Calculations on CSi5 (P3m1) with PBEsol yield an elastic stiffness c33 of 264.7 GPa, an elastic stiffness c44 of 55.20 GPa, a ν_VRH of 0.267, an empirical-model Hv of 8.420 GPa, a longitudinal sound velocity vl (polycrystalline) of 8.306 km s⁻¹ and a transverse sound velocity vt of the polycrystalline aggregate of 4.680 km s⁻¹.
With PBEsol, we obtain for Sn4S3Se (#65) a volume of 24 Å3/atom.
With PBEsol, we obtain for α-Tb a total magnetic moment per atom of 5.9 Bohr magnetons per atom. As measured, it has a saturation moment per atom of 9.33 μB (observed saturation moment).
With PBEsol+D3, we obtain for Al4Se3S (#156) (ε_biax = -1.5% in the (0001) plane) an E(ε) − E(0) of 4.083 meV atom⁻¹ and a mean in-plane normal stress in the tension-positive convention of -1.899 GPa.
With PBEsol, we obtain for GePbC2 (#160) an electronic density of states near the Fermi level (within about 0.2 eV) of 0.322 states/eV per atom and an average Fermi velocity of 6.398 10⁵ m/s.
With PBEsol, we obtain for Ruddlesden-Popper Sr2SnO4 (I4/mmm) (-2% biaxial strain in the (100) plane) an electron effective mass of 0.36 m_e.
With r2SCAN, we obtain for InCuGa2O4 (#187) an elastic stiffness c44 of 40.44 GPa, a ν_VRH of 0.304, a longitudinal sound velocity vl (polycrystalline) of 6.223 km s⁻¹, a transverse sound velocity vt of the polycrystalline aggregate of 3.303 km s⁻¹ and an elastic-constant Debye temperature TD of 483.2 K.
With PBEsol, we obtain for Cd2Hg2STe3 (Pm) (+1.2% biaxial strain in the (100) plane) a d_max from Hg to its first coordination shell of 2.855 Å and a lattice strain perpendicular to the (100) planes of -1.757 %.
Calculations on Sr4GdGa9 (#166) with PBE+U yield a total magnetic moment per atom of 0.6 Bohr magnetons per atom.
Calculations on NiMo (#187) with EAM (force field) (remark: without LO-TO splitting) yield a highest Γ-point phonon frequency of 236 cm⁻¹.
With PBEsol, we obtain for Li3NbS4 (P-43m) (+2.25% biaxial strain in the (001) plane) (remark: doubtful) an electron effective mass of 1.89 m_e.
Calculations on In2GaAl3N6 (#8) (ε_biax = -2.25% in the (001) plane) with PBEsol yield a harmonic average of the effective mass of holes over crystal directions of 1.183 m_e, an E(ε) − E(0) of 12.49 meV atom⁻¹ and a mean in-plane normal stress in the tension-positive convention of -7.380 GPa.
Calculations on LiSbO3 (#148) with r2SCAN+D4 yield a volume of 11 Å3/atom. Experimentally, LiSbO3 (Pnna) has a volume of 10.78 Å³/atom (diffraction).
With PBE, we obtain for Ba3HfSn2O9 (#65) a ρ_calc of 7.306 g/cm³, an average nearest-neighbor distance of 2.264 Å, a lattice constant a of 5.919 Å, a cell length b of 17.76 Å, a c-axis length of 4.204 Å and an average of the 6 shortest interatomic distances from the Sn site of 2.097 Å.
With HSE06, we obtain for a nanosheet of MgZnCl4 an electron affinity χ of 2.3 eV.
With PBE, we obtain for rock-salt ZrN (at 10 GPa) a volume of 12 Å3/atom. Experimentally, ZrN (Fm-3m) at ambient pressure has a volume of 11.99 Å³/atom (diffraction).
With PET-OMat-S (machine-learned potential), we obtain for In2Ni3Sn2 (#12) (remark: doubtful: it relaxed to a cell whose proportions differ from the given one's by over 8%) a volume of 19 Å3/atom.
Calculations on α-quartz SiO2 (P3221) (at 1.5 GPa) with r2SCAN yield a computed minimum vertical band gap of 7.006 eV. Experimentally, SiO2 (P42/mnm) at ambient pressure has an optical gap of 8.75 eV (single crystal, 290 K, optical absorption threshold).
Calculations on ZB InP (-1.5% axial strain in the [110] direction) with LDA yield a volume of 24 Å3/atom. Experimentally, unstrained InP (F-43m) has a volume of 25.27 Å³/atom (diffraction).
With PBE, we obtain for VSe (#63) (at 4 GPa) a maximum spin magnetic moment on a single atom of 1.964 μ_B.
With GW (G₀W₀@PBE), we obtain for Cs2Ge2Br3I3 (#8) a computed minimum vertical band gap of 0.963 eV.
With LDA, we obtain for WMoTa2S8 (#156) an electronic density of states near the Fermi level (within about 0.4 eV) of 0.320 states/eV per atom.
Calculations on Cd5ZnO6 (#164) with CHGNet 0.3.0 (machine-learned potential) yield a volume of 13 Å3/atom.
Calculations on ScInN2 (C2/m) (+4.5% biaxial strain in the (001) plane) with MACE-MPA-0 (machine-learned potential) yield a volume of 13 Å3/atom.
Calculations on W4Hf3Si5 (#8) (ε_biax = +1.5% in the (001) plane) with optB88-vdW yield a volume of 17 Å3/atom.
With PBEsol, we obtain for Pb3Si5 (#160) a volume of 28 Å3/atom.
Calculations on a sheet of HfVS4 (+1.6% uniaxial strain in its plane, at right angles to a shortest lattice vector) with r2SCAN+rVV10 yield a total magnetic moment per atom of 0.2 Bohr magnetons per atom.
Calculations on rutile GeO2 (#136) (ε_biax = -1% in the (001) plane) with rigid-ion Morse (force field) yield a volume of 9 Å3/atom. Measurements on unstrained GeO2 (P42/mnm) find a volume of 9.26 Å³/atom (diffraction).
Calculations on PbOS (#129) (using the MoOS cell parameters) with LDA+U yield an electronic density of states near the Fermi level (within about 0.2 eV) of 0.586 states/eV per atom.
With MACE-MPA-0 (machine-learned potential), we obtain for BaSrZrTiO6 (#25) (-1.5% axial strain in the [001] direction) an E(ε) − E(0) of 1.368 meV atom⁻¹ and a uniaxial stress (tension positive) of -2.156 GPa.
With PBE+U, we obtain for Li3EuAl8 (#65) a formation energy of -0.1 eV/atom.
Calculations on Sb10Se3 (#166) with PBE+D3(BJ) yield a volume of 28 Å3/atom.